Simulation summary

Pd4Ni2Si3(010) surface (Amm2) (film 15.9 angstroms in thickness) was studied in DFT (PBEsol), where its surface energy γ equals 2.14 J/m². A sheet of tetradymite (Bi2Te2S) (R-3m) (1 layer) was studied in LDA (VWN), where its calculated bandgap energy equals 0.85 eV. In the lab, bulk Bi2Te2S (R-3m) shows a band gap of 0.22 eV (polycrystal, from the Seebeck coefficient against temperature). Within SevenNet-0 (machine-learned potential), HfTiSi4 (Pm) is found to have a V/N of 15.5 Å^3/atom. InAl3(0001) surface (P6_3/mmc) (film 10.3 angstroms in thickness) was studied in DFT (PBE), where its mean NN distance equals 2.917 angstrom, its vertical distance between the film's topmost and bottommost nuclei equals 8.644 angstrom and its shortest interatomic distance equals 2.873 angstrom. Within PET-OMat-S+D3(BJ) (machine-learned potential), InGa2AlS6 (R3) is found to have a ΔEf of -0.77 eV per atom. Within DFT (PBEsol), the point defect Si_Ga in TlGaPAs (Pmm2) (with 25% silicon) is found to have a cell parameter a of 4.102 angstrom, a cell length b of 4.109 angstrom, a cell length c of 5.905 angstrom, a mean dopant–neighbour distance over the 4 closest atoms of 2.381 angstrom and a relative change in volume per atom of 0.514 %. Within DFT (PBEsol), the neutral point defect V_S in manganese sulfide (R-3m) (28-site supercell, μ_Mn at the Mn-rich limit) is found to have a formation enthalpy of 1.99 eV. The point defect W_Hf in Ta2Hf2CN3 (P-6m2) (1 in every 8 substituted) was studied in r2SCAN meta-GGA, where its mean density of states in a window of roughly ±0.4 eV centred on EF equals 0.298 states/eV per atom. The (010) surface of HfZrTiN3 (Imm2) (6.7 Å film) was studied in r²SCAN+rVV10, where its WF equals 2.40 eV. Within PET-OMat-S (machine-learned potential), Ti3Cr2N5 (C2/m) is found to have an incompressibility of 226 GPa. The point defect Fe_Zn in CdZnO2 (P3m1) (at a (0001) biaxial strain of -0.75% (ordered structure's axes), site fraction 1/9) was studied in DFT (PBEsol) (remark: doubtful), where its substitution energy equals 0.79 eV. TiHfCN(11-20) surface (R3m) (film 7.8 angstroms in thickness) was studied in DFT (PBE), where its mean density of states in a window of roughly ±0.2 eV centred on EF equals 0.275 states/eV per atom. Within r2SCAN meta-GGA, an atomically thin sheet of HfSn2Te4SSe (remark: doubtful) is found to have a WF of 5.51 eV. Within r²SCAN+rVV10, an atomically thin sheet of HfSeTe (Cm) (thickness 1 layer) is found to have a calculated bandgap energy of 0.00 eV. The (110) surface of L10 NiFe (P4/mmm) (7.0 Å film) was studied in DFT (PBEsol), where its surface energy γ equals 2.76 J/m². Within HSE06@PBE, GaAl2P3(010) surface (Imm2) (film 11.6 angstroms in thickness) is found to have an ionization potential of 6.02 eV. Within DFT-LDA, the neutral point defect V_Nb in TaNbO5 (Pm) (28 atoms/cell) is found to have an average outward displacement of the defect's nearest neighbors of 0.327 angstrom and a maximum host-atom displacement Δr_max of 1.435 angstrom. Within PBE+D3(BJ), the neutral point defect V_Se in Mo2S2SeTe (P3m1) (24-atom supercell, elemental reference states) is found to have a formation enthalpy of 3.12 eV. MoGeSi(110) surface (I4mm) (film 9.2 angstroms in thickness) was studied in DFT (PBEsol), where its mean NN distance equals 2.554 angstrom, its vertical distance between the film's topmost and bottommost nuclei equals 7.085 angstrom and its shortest interatomic distance equals 2.502 angstrom. The neutral point defect V_Ti (site 2 of 3) in Ti5NbRu6 (I4/mmm) (24 atoms/cell) was studied in r2SCAN meta-GGA (remark: doubtful), where its mean density of states in a window of roughly ±0.4 eV centred on EF equals 0.322 states/eV per atom. BeZn2S3(11-20) surface (P3m1) (film 7.3 angstroms in thickness) was studied in DFT-LDA, where its calculated minimum direct band gap equals 2.836 eV. Within DFT-LDA, FeB-type manganese monoboride (Pnma) is found to have a mean density of states in a window of roughly ±0.2 eV centred on EF of 0.390 states/eV per atom, a spin polarisation of the electronic states near the Fermi level of 18.84 % and a largest local magnetic moment (spin contribution) of 2.054 Bohr magnetons. Within r²SCAN+D3(BJ), the point defect S_Se in trigonal selenium (1 in every 27 substituted) (remark: doubtful) is found to have a cell parameter a of 4.330 angstrom. Ca2WMoO8 (I-4) was studied in r2SCAN meta-GGA (remark: doubtful), where its CBM effective mass equals 3.94 m0.